{"compound": "Ta2AlGd2CsO10", "space_group": "No. 14", "method": "r2SCAN+rVV10", "calculated bandgap energy [eV]": 3.76}
{"compound": "W3MnLi2O12", "space_group": "No. 13", "method": "r2SCAN+U", "calculated bandgap energy [eV]": 1.94}
{"compound": "Sn3PtPb2O12", "space_group": "No. 65", "method": "HSE06", "calculated bandgap energy [eV]": 1.33}
{"compound": "Au2ZnO4", "space_group": "No. 70", "method": "HSE06", "calculated bandgap energy [eV]": 2.52}
{"compound": "TiTl4S4", "space_group": "No. 215", "method": "DD-r2SCANH with spin-orbit coupling", "calculated bandgap energy [eV]": 2.09}
{"compound": "Ni12MgSi12", "space_group": "No. 47", "system": "spin-restricted", "method": "r2SCAN", "calculated bandgap energy [eV]": 0.00}
{"compound": "A-type neodymia", "method": "HSE06", "remark": "4f levels left out", "calculated bandgap energy [eV]": 5.27, "measured": "band gap 4.4 eV (optical measurement)"}
{"compound": "Sn2O3 (tin sesquioxide)", "space_group": "No. 148", "method": "HSE06", "calculated bandgap energy [eV]": 3.53}
{"compound": "As2Te2Se", "space_group": "No. 166", "method": "HSE06", "calculated bandgap energy [eV]": 0.75, "measured": "As2Te2Se (amorphous): optical gap 0.83 eV (298 K, glass; edge at 15% transmission, 0.178 cm thick (absorption about 8 cm-1), optical transmission)"}
{"compound": "Be4AgSbO7", "space_group": "No. 186", "method": "r2SCAN", "calculated bandgap energy [eV]": 3.03}
{"compound": "GdFeSc30Te16Se32", "space_group": "Pmm2", "method": "r2SCAN+rVV10", "calculated bandgap energy [eV]": 0.47}
{"compound": "Cs2PbW2MoO12", "space_group": "C2", "method": "HSE06", "calculated bandgap energy [eV]": 3.79}
{"compound": "Ti3CaO7", "space_group": "No. 62", "method": "HSE06", "calculated bandgap energy [eV]": 4.64}
{"compound": "SbI3Br2Cl6", "space_group": "P-1", "method": "an optimally tuned hybrid with spin-orbit coupling", "calculated bandgap energy [eV]": 2.79}
{"compound": "ZnIrTaMg", "space_group": "No. 216", "method": "HSE06", "calculated bandgap energy [eV]": 1.50}
{"compound": "Sr6AlZr2Ge2TaO18", "space_group": "No. 87", "method": "HSE06", "calculated bandgap energy [eV]": 5.39}
{"compound": "Cd3Zn7Al4Se15", "space_group": "P1", "method": "DD-r2SCANH with spin-orbit coupling", "calculated bandgap energy [eV]": 3.14}
{"compound": "GdSn2NbV8O28", "space_group": "P-1", "method": "r2SCAN", "calculated bandgap energy [eV]": 2.77}
{"compound": "Y3CsSb2Te2", "space_group": "No. 166", "method": "HSE06", "remark": "without spin-orbit coupling", "calculated bandgap energy [eV]": 0.25}
{"compound": "AcB3O6", "space_group": "No. 167", "method": "r2SCAN+rVV10", "calculated bandgap energy [eV]": 5.76}
{"compound": "Ba7Cs3N", "space_group": "No. 127", "method": "PBEsol", "calculated bandgap energy [eV]": 0.00}
{"compound": "Li7Na2As3", "space_group": "No. 164", "method": "HSE06", "calculated bandgap energy [eV]": 1.74}
{"compound": "Ir5Y", "space_group": "No. 191", "method": "r2SCAN", "calculated bandgap energy [eV]": 0.00}
{"compound": "CdSiAs2 (cadmium silicon arsenide)", "space_group": "No. 29", "method": "HSE06", "calculated bandgap energy [eV]": 1.56, "measured": "CdSiAs2 (chalcopyrite, I-42d): band gap 1.51 eV"}
{"compound": "LiNaS", "space_group": "No. 62", "method": "HSE06", "calculated bandgap energy [eV]": 4.35}
{"compound": "CuAlTe2", "space_group": "Pmc21", "method": "HSE06", "calculated bandgap energy [eV]": 1.74, "measured": "CuAlTe2 (I-42d): band gap 2.06 eV"}
{"compound": "Sn2GeO6", "space_group": "No. 14", "method": "r2SCAN", "calculated bandgap energy [eV]": 1.77}
{"compound": "Al2Mg3O3N2", "space_group": "No. 160", "method": "HSE06+D3", "calculated bandgap energy [eV]": 5.45}
{"compound": "In2PbSrGe8N14", "space_group": "No. 1", "method": "DD-RSH-CAM with spin-orbit coupling", "calculated bandgap energy [eV]": 3.24}
{"compound": "CuLiSi2B12", "space_group": "No. 7", "method": "HSE06", "calculated bandgap energy [eV]": 2.23}
{"compound": "V4Sr7KO16TeI", "space_group": "No. 1", "method": "HSEsol", "calculated bandgap energy [eV]": 2.84}
{"compound": "Al10Ga4Ca2Sr10O32Te", "space_group": "No. 82", "method": "DD-r2SCANH with spin-orbit coupling", "calculated bandgap energy [eV]": 3.38}